First-principles data

TaAlSe4 in P-6m2, No. 187 (at 1 GPa) was studied in optB88-vdW, where its density of states within about 0.4 eV of the Fermi level equals 0.738 states/eV per atom. Within r2SCAN+rVV10, Zn2CaP2 in P-3m1, No. 164 (+3% biaxial strain in the (10-10) plane) is found to have a theoretical band gap of 0.72 eV. magnesium telluride (MgTe) in Fm-3m, No. 225 (started as rocksalt) was studied in AM05, where its volume equals 25.9 Å³/atom. When MgTe (P63mc) is measured, the volume is 33.00 Å³/atom (diffraction). AlPtW6 in Pm-3, No. 200 was studied in MACE-MPA-0 (machine-learned potential), where its bulk modulus equals 326 GPa. Within PET-OMat-S (machine-learned potential), RuCo in Cmcm, No. 63 (remark: without LO-TO splitting) is found to have a top optical phonon of 329 cm-1. Within PBEsol, cubic PTO (remark: without LO-TO splitting) is found to have a top optical phonon of 485 cm-1. In the lab, PbTiO3 (tetragonal perovskite, P4mm) shows a highest zone-centre phonon of 626.8 cm⁻¹ (ceramic, 300 K, unpolarised Raman). Within LDA, cobalt (Co) in Fm-3m, No. 225 is found to have a net moment of 1.55 μB/atom. When it is measured, the saturation moment per atom is 1.74 μB (fcc, saturation magnetization). wurtzite gallium(III) nitride was studied in LDA (VWN), where its theoretical band gap equals 1.95 eV. In the lab, it shows a band gap of 3.5 eV (wurtzite, 300 K). Within MACE-MPA-0 (machine-learned potential), Y3TiO6 in P-62m (+2% biaxial strain in the (0001) plane) is found to have a volume of 18.0 Å³/atom. Within HSE06@PBE, Na2TaNbO6 in Pmm2 (at 6 GPa) is found to have a theoretical band gap of 3.92 eV. SnBaCs2I6 in P4/m, No. 83 was studied in PBEsol, where its volume equals 49.5 Å³/atom. Within PBEsol, Mn4LiNaS8 in F-43m, No. 216 is found to have a lattice constant a of 9.900 Å, a density of 3.465 g/cm³, a mean distance to the nearest neighbour of 2.336 Å, a shortest distance from Na to its first shell of neighbours of 2.468 Å and a longest distance from Na to its first shell of neighbours of 2.468 Å. ordered GaTe0.75Se0.25 in P3m1, No. 156 (+1% uniaxial strain along [0001]) was studied in PBE+D3(BJ) (remark: doubtful), where its mean electron mass equals 0.27 m_e. Within PBEsol, SnRbCsBr3I3 in C2, No. 5 is found to have a hole mass (harmonic mean over directions) of 0.859 m_e. Within PBE, ordered Ge0.75Si0.25 in P3m1, No. 156 is found to have a lowest optical phonon at the zone centre (negative if imaginary) of 56.14 cm⁻¹. Ti3CN2 in P-3m1, No. 164 was studied in PBE, where its lowest optical phonon at the zone centre (negative if imaginary) equals 167.4 cm⁻¹. Within PBE+U, MnTlPO4 in P21/c, No. 14 is found to have a net moment of 0.00 μB/atom. Within LDA, 2H-silicon is found to have a shear modulus (Hill average) of 64.55 GPa, a Young's modulus (Hill average) of 158.4 GPa and an energy relative to the R-3 structure of -123.4 meV/atom. Experiment gives Si (Fd-3m) a shear modulus of 65.97 GPa (298 K, quasi-isotropic). Experiment gives Si (diamond cubic, Fd-3m) a Young's modulus of 179 GPa (298 K). Within PBEsol, Pb2HfSnO6 in P4/m (-0.75% biaxial strain in the (001) plane) is found to have a volume of 13.5 Å³/atom. Within PBEsol, Ge2NPO in Cc, No. 9 (+1.2% biaxial strain in the (001) plane) (remark: doubtful) is found to have a hole mass (harmonic mean over directions) of 1.663 m_e. Co4NbTi in F-43m, No. 216 (+1.5% biaxial strain in the (110) plane) was studied in revPBE, where its theoretical band gap equals 0.00 eV. ordered InP0.4Sb0.6 in Imm2, No. 44 (+2% uniaxial strain along [010]) was studied in r2SCAN, where its volume equals 31.4 Å³/atom. Within MACE-MPA-0 (machine-learned potential), Ni2FeMn in Pmmm, No. 47 (+1.5% biaxial strain in the (010) plane) is found to have an energy relative to the unstrained cell of 3.051 meV/atom and a mean in-plane stress, positive in tension of 2.617 GPa. Al3As2Sb in P3m1, No. 156 was studied in r2SCAN+D3(BJ), where its theoretical band gap equals 1.07 eV. Se in P3121 (-3% biaxial strain in the (0001) plane) was studied in PET-OMat-S+D3(BJ) (machine-learned potential) (remark: without LO-TO splitting), where its top optical phonon equals 200 cm-1. Experimentally, unstrained Se (trigonal, P3121) has a highest zone-centre phonon of 237 cm⁻¹ (A1 Raman). Within TPSS, AlIn2Cu3O6 in C2/m, No. 12 is found to have a mean electron mass of 0.50 m_e. Al5CuMoW in P4/mmm, No. 123 was studied in PBE, where its energy of formation equals -0.21 eV/atom. Within r2SCAN, NiCoGe2 in Pmc21, No. 26 (+1% uniaxial strain along [010]) is found to have a density of states within about 0.2 eV of the Fermi level of 0.285 states/eV per atom. B1 lanthanum phosphide (+3% biaxial strain in the (001) plane) was studied in PBEsol, where its density equals 5.015 g/cm³, its mean distance to the nearest neighbour equals 2.964 Å, its shortest distance from La to its first shell of neighbours equals 2.964 Å, its longest distance from La to its first shell of neighbours equals 3.080 Å and its strain normal to the (001) plane equals -0.867 %. As measured, unstrained LaP (Fm-3m) has a density of 5.22 g/cm³. Cu2Sr2SiGe in Pmm2, No. 25 was studied in vdW-DF2, where its volume equals 25.0 Å³/atom. Within r2SCAN, TaWGe2Si2 in Amm2 is found to have an energy of formation of -0.15 eV/atom. Zr2Pb3O7 in I4/mmm, No. 139 was studied in PBEsol, where its energy of formation equals -2.26 eV/atom.